crystal	symmetry	case	expt.	theory	remark	computed bandgap energy [eV]
AgMoO2(AsO4)	Pnma	-	-	DD-r²SCANH with spin-orbit coupling	-	3.82
Na2HfTe3	C2/m	-	-	DFT-HSE06	-	1.55
AuThN	P4/nmm	-	-	DFT-r2SCAN	-	0.00
SrAu5In	I-4m2	-	-	DFT-r2SCAN	-	0.00
ZrSi2O6	C2/c	start: r²SCAN	-	GW (G0W0 from r²SCAN)	-	8.29
Ag40GeSi7O32	Cm	-	-	HSEsol	-	1.66
SmSF	P4/nmm	-	band gap = 2.53 eV (optical absorption edge)	DFT-HSE06	4f levels left out	2.14
MgZn2S3	Cmc2_1	-	-	DFT-HSE06	-	3.83
Bi7RhSb24Se48	Cm	-	-	DFT-HSE06	-	0.93
Sc7Sb2Te2	Imm2	-	-	r²SCAN+rVV10	-	0.00
TiPd3Al	Cmcm	-	-	DFT-r2SCAN	-	0.00
Sr7Ag3	P6_3mc	-	-	DFT-r2SCAN	-	0.00